First-principles data

| Formula | Symmetry | System | experiment | Theory | Remark | Result |
|---|---|---|---|---|---|---|
| La2PtAs2 | P63/mmc | (10-10) surface, 11.3 Å film | - | r²SCAN | - | surface energy 1.30 J/m2 |
| Ag<sub>6</sub>Au<sub>5</sub>Sn | Immm, No. 71 | neutral Au-on-Ag antisite (next to 4 Ag, 6 Au and 2 Sn), 36-atom simulation cell | - | LDA | - | density of states within about 0.4 eV of the Fermi level 0.286 states/eV per atom |
| (110)-oriented AlIn<sub>2</sub>Zr<sub>3</sub> surface | P4/mmm, No. 123 | 6.5 Å slab | - | LDA | doubtful: it includes the strain energy of another functional's geometry | surface energy 1.65 J/m2 |
| AgBiCa | P6<sub>3</sub>mc, No. 186 | - | - | r²SCAN+D4 | - | volume 26.3 Å³/atom |
| CuGaHg<sub>2</sub>S<sub>3</sub>Te | Cm, No. 8 | - | - | SevenNet-0 (machine-learned potential) | - | volume 25.1 Å³/atom |
| CdGe<sub>4</sub>Mg<sub>7</sub>O<sub>16</sub> | P2/m, No. 10 | dopants far apart | - | r²SCAN+SOC | doubtful: it includes the strain energy of another functional's geometry | interaction energy of the pair (negative for attraction) 0.057 eV |
| Cu<sub>2</sub>Pt<sub>3</sub>W | P4/mmm, No. 123 | - | - | rMS-RPBEl | doubtful: it includes the strain energy of another functional's geometry | formation energy -0.23 eV/atom |
| (11-20)-oriented Fe<sub>3</sub>Ga<sub>2</sub> surface | R-3m, No. 166 | 8.1 Å slab | - | HSE06 | doubtful: the cells may be in different spin or electronic states, so their differences needn't come from the stated change | density of states within about 0.2 eV of the Fermi level 0.248 states/eV per atom; spin polarisation near the Fermi level 6.23 %; largest spin moment on one atom 3.087 μB |
| Pt3Cu2Al3 | P4mm | neutral Cu-on-Al antisite (next to 6 Al, 4 Cu and 2 Pt), 32-atom cell | - | BEEF-vdW | - | density of states within about 0.4 eV of the Fermi level 0.357 states/eV per atom |
| (11-20)-oriented BaGePd<sub>2</sub> surface | R-3m, No. 166 | 13.1 Å slab | - | r²SCAN | - | surface energy 0.85 J/m2 |
| Sc2Ti2Sn2O | I4/mmm | (100) surface, 4.1 Å film | - | r²SCAN | - | surface energy 1.39 J/m2 |
| CePdSb<sub>2</sub> | P4/nmm, No. 129 | neutral Sb vacancy (4-fold site), 32-atom simulation cell | - | HSE06 | - | density of states within about 0.4 eV of the Fermi level 0.691 states/eV per atom |
| (100)-oriented Al<sub>4</sub>As<sub>5</sub>Ga surface | I-4m2, No. 119 | 8.0 Å slab | - | HSE06 | - | mean distance to the nearest neighbour 2.434 Å; distance between the film's outermost nuclei 6.548 Å; shortest distance between two atoms 2.422 Å |
| Ge<sub>2</sub>Rh<sub>3</sub> | P-3m1, No. 164 | neutral Ge vacancy, 30-atom simulation cell | - | SG4 | doubtful | density of states within about 0.4 eV of the Fermi level 0.472 states/eV per atom |
| NbTi5C6 | C2/m | - | - | r²SCAN | - | shortest distance between two atoms 2.156 Å |
| niobium dioxide (NbO<sub>2</sub>) | P-1, No. 2 | - | NbO2 (I41/a): volume = 11.59 Å³/atom (diffraction) | r²SCAN | - | volume 12.7 Å³/atom |
| Y3PtPd2Sn3 | P31m | - | - | GGA-PBEsol | - | density of states within about 0.4 eV of the Fermi level 0.379 states/eV per atom |
| NaBaHgBi | F-43m | - | - | GGA-PBEsol | - | formation energy -0.64 eV/atom |
| NaLiTe | P4/nmm | (100) surface, 11.2 Å film | - | rMS-RPBEl | - | computed smallest direct gap 2.437 eV |
| BaCuPt | P-6m2, No. 187 | substitutional Au impurity at the Pt site, 1/8 substitution | - | r²SCAN | - | substitution energy 0.07 eV |
| Rh4Co | C2/m | - | - | r²SCAN | - | lattice constant a 8.820 Å; lattice constant b 2.670 Å; lattice constant c 6.518 Å; density 11.74 g/cm³; mean distance to the nearest neighbour 2.622 Å; β of the conventional cell 119.8 ° |
| In<sub>2</sub>SSe | Pmn2<sub>1</sub>, No. 31 | - | - | HSE06+D3 | - | computed smallest direct gap 1.519 eV |
| Nb2TiMoC4 | I-4m2 | (100) surface, 11.0 Å film | - | r²SCAN | - | mean distance to the nearest neighbour 2.132 Å; distance between the film's outermost nuclei 9.003 Å; shortest distance between two atoms 2.023 Å |
| Sc2Pt5Zn | Pbam | (100) surface, 13.9 Å film | - | GGA-PBEsol | - | surface energy 2.23 J/m2 |
| Ni3Ti-type Pd<sub>3</sub>Ti | - | substitutional W impurity at the Pd site (site 2 of 2), 1/36 substitution | - | HSE06 | doubtful: it includes the strain energy of another functional's geometry | substitution energy 2.75 eV |
| HfO<sub>8</sub>Zr<sub>3</sub> | C222, No. 21 | neutral Hf interstitial, 36-atom simulation cell | - | HSE06 | doubtful: a label or description may not fit the structure that was computed | largest shift of a host atom 2.602 Å |
| (100)-oriented In<sub>2</sub>Ir<sub>2</sub>Sr surface | P4/nmm, No. 129 | 4.5 Å slab | - | GGA-PBEsol | - | computed band gap 0.00 eV |
| B20 manganese monogermanide | - | - | - | GGA-PBEsol | - | volume 12.8 Å³/atom |
| CoPdRu<sub>2</sub>Si<sub>6</sub>W<sub>2</sub> | Fmm2, No. 42 | - | - | OFR2 | doubtful: it includes the strain energy of another functional's geometry | formation energy -0.19 eV/atom |
| 1T-hafnium disulfide | P-3m1, No. 164 | substitutional Bi impurity at the S site, 1/18 substitution | - | r²SCAN+D3(BJ) | - | lattice constant a 3.630 Å; lattice constant c 6.080 Å; mean distance from the doped site to its 3 nearest neighbours 3.026 Å; change in volume per atom 2.713 % |
| Ga<sub>2</sub>La<sub>3</sub>Rh<sub>4</sub> | C2/m, No. 12 | neutral La interstitial, supercell size: 27 atoms, reference: pure elements | - | HSE06 | doubtful: it includes the strain energy of another functional's geometry | formation energy 2.10 eV |
| Ag<sub>5</sub>Au<sub>6</sub>In | - | (001) film, film thickness ca. 12 Å, Miller indices {110} in the underlying tetragonal lattice, Cu substitution at the outermost Au positions | - | GGA-PBEsol | - | computed band gap 0.00 eV |